First-principles data

Within DFT-r2SCAN, LaLuSc2O6 (P-3m1) (+0.5% biaxial strain in the (0001) plane) is found to have an ε_⊥ (normal to the (0001) plane) of -0.515 %.
wurtzite HgS (P63mc) was studied in DFT-PBEsol (remark: doubtful), where its G_Hill equals 12.60 GPa, its isotropic Young's modulus in the Voigt–Reuss–Hill (VRH) scheme equals 35.33 GPa, its elastic stiffness constant C11 equals 77.34 GPa, its elastic stiffness constant C12 equals 55.32 GPa, its elastic stiffness constant C13 equals 45.84 GPa and its elastic stiffness constant C33 equals 88.52 GPa.
orthorhombic O4 Sn1 Zn2 (No. 55) (-0.5% (001) biaxial strain) was studied in DFT-PBEsol, where its cell volume per atom equals 11.6 Å³ per atom.
Within DFT-PBE, monoclinic Ge3 Pd3 Pt1 Si1 (No. 6) (ε_biax = +2% in the (001) plane, all other strains zero) is found to have an average nearest-neighbour interatomic distance of 2.518 Å, a minimum distance from Ge to its nearest neighbors of 2.541 Å and a longest Ge–X distance (X = first-shell neighbor) of 3.078 Å.
Measurements on unstrained TiTe2 (P-3m1) find a band gap of 0 eV (metallic, no gap). Within optB88-vdW, 1T-TiTe2 (P-3m1) (on the lattice of HfTe2) is found to have a calculated E_g of 0.00 eV.
B2 MgPd was studied in PET-MAD-S 1.6 (machine-learned potential), where its G_Hill equals 30.72 GPa, its isotropic Young's modulus in the Voigt–Reuss–Hill (VRH) scheme equals 82.91 GPa, its elastic stiffness constant C11 equals 106.3 GPa, its elastic stiffness constant C12 equals 84.67 GPa, its elastic stiffness constant C44 equals 59.67 GPa and its ν (Hill average) equals 0.350.
tetragonal Ga1 N5 Sc2 Y2 (No. 139) (uniaxially strained by +0.5% along [100]) was studied in PET-MAD-S 1.6 (machine-learned potential), where its strain-induced change in total energy equals 0.282 meV atom⁻¹ and its uniaxial stress σ (positive in tension) equals 1.434 GPa.
Within DFT-PBEsol, tetragonal Co1 Mn1 Pd6 (No. 123) is found to have an electronic density of states near the Fermi level (within about 0.2 eV) of 1.166 states/eV per atom, a spin polarization ratio near the Fermi energy of -42.32 % and a highest spin moment of any atom of 3.815 μB.
Within DFT-PBE, a nanosheet of O1 Sn1 is found to have a calculated minimum direct energy gap of 3.005 eV.
trigonal C3 Nb1 Ta2 (No. 164) (at 6 gigapascals) was studied in DFT-r2SCAN, where its DOS at E_F equals 0.269 states/eV per atom.
orthorhombic La1 Nb1 O6 Sr2 (No. 25) (-1.5% (001) biaxial strain) was studied in DFT-PBEsol (remark: doubtful), where its harmonic mean of the directional hole effective masses equals 2.603 m₀.
Within DFT-PBE, tetragonal ordered CdSe0.2Te0.8 (No. 139) (remark: without LO-TO splitting) is found to have a maximum zone-center phonon frequency (no LO-TO splitting) of 130 1/cm.
Within DFT-PBE, trigonal Al1 Ga1 In1 P3 (No. 156) (keeping the InGaAlAs3 lattice) is found to have a calculated minimum direct energy gap of 0.251 eV.
Within DFT-r2SCAN, LaLuAl2O6 (I-42m) is found to have a cell volume per atom of 10.4 Å³ per atom.
Within DFT-PBEsol, YInSc5N7 (Cm) (-1% biaxial strain in the (001) plane) is found to have a unit cell dimension a of 10.56 Å, a unit-cell edge length b of 3.191 Å, a unit-cell edge length c of 9.720 Å, a ρ_calc of 5.366 g/cm^3, an average nearest-neighbour interatomic distance of 2.217 Å and a minimum distance from Y to its nearest neighbors of 2.315 Å.
Within PET-OMat-S (machine-learned potential), orthorhombic Nb1 O4 Ru1 (No. 65) is found to have a cell volume per atom of 11.5 Å³ per atom.
A nanosheet of Mo1 S2 Te2 W1 (in-plane strain: +2.4%, biaxial) was studied in optB88-vdW, where its WF equals 4.82 eV.
triclinic As1 Cd1 O6 V1 (No. 2) was studied in DFT-PBEsol, where its ΔE_f equals -1.61 eV/atom.
Within SevenNet-l3i5+D3(BJ) (machine-learned potential), a nanosheet of Bi1 Sb1 Se3 (in-plane strain: +2.4%, biaxial) is found to have a strain-induced change in total energy of 6.654 meV atom⁻¹ and an avg. in-plane σ_2D (tension > 0) of 1.496 N/m.
When unstrained BaTiO3 (Amm2) is measured, the volume is 12.87 Å³/atom (diffraction). orthorhombic perovskite BaTiO3 (-1% (001) biaxial strain) was studied in PET-OMAD-S (machine-learned potential), where its cell volume per atom equals 12.6 Å³ per atom.
CoNiSi4 (C2/m) (-2.4% uniaxial strain along [100]) was studied in PET-OMat-S (machine-learned potential), where its strain-induced change in total energy equals 3.892 meV atom⁻¹ and its uniaxial stress σ (positive in tension) equals -4.115 GPa.
TiVO4 (I-4m2) was studied in DFT-PBE, where its unit cell dimension a equals 3.770 Å, its unit-cell edge length c equals 9.563 Å, its ρ_calc equals 3.978 g/cm^3, its average nearest-neighbour interatomic distance equals 1.928 Å, its minimum distance from Ti to its nearest neighbors equals 1.935 Å and its longest Ti–X distance (X = first-shell neighbor) equals 2.023 Å.
Within DFT-r2SCAN, cubic Al6 La1 (No. 221) (remark: without LO-TO splitting) is found to have a maximum zone-center phonon frequency (no LO-TO splitting) of 593 1/cm.
Within PET-OMat-S+D3(BJ) (machine-learned potential), rhombohedral Ag1 Se1 Te1 Y1 (No. 160) is found to have a cell volume per atom of 25.5 Å³ per atom.